Zr4BTe4 [C2/m] was studied in DFT-PBEsol, where its shortest distance between two atoms equals 2.353 Å.
Hf replacing Nb in Ti3NbGe8 [C222] (1/4 substitution) was studied in r²SCAN+SOC, where its density of states within about 0.4 eV of the Fermi level equals 0.304 states/eV per atom.
Within PET-OMat-S (machine-learned potential), the (10-10) surface of Y3PTe2 [P-3m1] (14.3 Å film) is found to have a surface energy of 0.87 J/m².
Within PET-OMat-S (machine-learned potential), CsLiCdTe2 [I-4m2] is found to have a shear modulus (Hill average) of 9.24 GPa, a Young's modulus (Hill average) of 23.36 GPa, an elastic constant C11 of 37.57 GPa, an elastic constant C12 of 6.54 GPa, an elastic constant C13 of 9.87 GPa and an elastic constant C33 of 23.46 GPa.
ordered Sr2.5Ca1.5NiS6 [R32] was studied in PET-OMat-S (machine-learned potential), where its energy of formation equals -1.48 eV per atom.
Ge substituting for V in zircon-type LuVO4 [I41/amd] (1 in 6) was studied in DFT-r2SCAN, where its lattice constant a equals 7.012 Å, its lattice constant c equals 6.240 Å, its mean distance from the doped site to its 4 nearest neighbours equals 1.746 Å and its change in volume per atom equals 0.288 %.
As replacing Sb in Sc2SbSe [P-6m2] (1/12 substitution) was studied in r²SCAN+D3(BJ)-ATM, where its substitution energy equals -0.95 eV.
Within DFT-r2SCAN, the (001) face of Nb3Al2C [P4132] (5.3 Å thick layer) is found to have a mean distance to the nearest neighbour of 2.273 Å, a distance between the film's outermost nuclei of 4.503 Å and a shortest distance between two atoms of 1.988 Å.
Within DFT-PBEsol, V2Ru [I4/mmm] is found to have a density of states within about 0.4 eV of the Fermi level of 0.800 states/eV per atom.
KAsF6 [R-3m] was studied in DFT-PBEsol, where its volume equals 14.7 Å³ per atom. In the lab, KAsF6 (R-3m) shows a volume of 14.11 Å³/atom (diffraction).
Within DFT-r2SCAN, the neutral Si vacancy in Mg2Si [P4/nmm] (24-atom simulation cell) (remark: doubtful) is found to have a density of states within about 0.4 eV of the Fermi level of 0.238 states/eV per atom.
Within HSE06+D3(BJ), ordered ZrW0.5Mo0.5S4 [Pm] (remark: doubtful: the average over energy may be far from the value at the Fermi level itself, and can even change the other way) is found to have a density of states within about 0.4 eV of the Fermi level of 0.338 states/eV per atom.
The neutral P vacancy (site 2 of 3) in GaAl5P6 [P-4m2] (48-atom simulation cell) was studied in AM05, where its largest spin moment on one atom equals 0.153 μB.
The neutral W vacancy in WMo5C3 [Cm] (36-site supercell, all Δμ = 0 relative to the elemental phases) was studied in r²SCAN+SOC (remark: doubtful: it includes the strain energy of another functional's geometry), where its defect formation energy equals 2.12 eV.
Br replacing S (site 1 of 4) in ZrTeS4 [Pmn21] (1/16 substitution) was studied in r²SCAN+D3(BJ), where its substitution energy equals 0.47 eV.
Within DFT-r2SCAN, rock-salt InAs [Fm-3m] is found to have a lattice constant a of 5.683 Å, a density of 6.866 g/cm³, a mean distance to the nearest neighbour of 2.842 Å and a shortest distance between two atoms of 2.842 Å. In experiments on InAs (F-43m), the density is 5.67 g/cm³.